DFT results

CuAu-ordered InGaP2 in P-4m2, on the lattice of InAlP2 by PBE+D3 -> electron effective mass m* 0.07 m₀ [measured: InGaP2 (alloy, F-43m): electron mass = 0.092 m_e (film, optically detected cyclotron resonance)]
monoclinic ordered W0.5Mo0.5S2 in Cm, #8, -3.6% (100) biaxial strain, out-of-plane dimension fixed by PBE+D3(BJ) (remark: doubtful) -> electron effective mass m* 0.44 m₀
monoclinic AlAs4In4Sb in Cm, #8 by r2SCAN -> electron effective mass m* 0.03 m₀
rhombohedral GePt2SiTi2 in R3m, #160 by optB88-vdW -> electron effective mass m* 0.55 m₀